First-principles data

AlB2-type TiB₂ | OFR2 (remark: doubtful) | Drude plasma frequency for light polarized along c: 3.401 eV
Zr₅Ta₂ (I4/mmm, #139) | PBEsol | compression modulus: 109 GPa
Cu₃BaO₄ (Cmmm, #65), +4.5% uniaxial strain along [001] | CHGNet 0.3.0 (machine-learned potential) | strain energy per atom: 3.561 meV atom⁻¹ | uniaxial stress (+ tensile, − compressive): 1.718 GPa
NiAs-type VP, started as NiAs type | r2SCAN | volume: 13.3 Å^3/atom [observed: volume = 13.62 Å³/atom (diffraction)]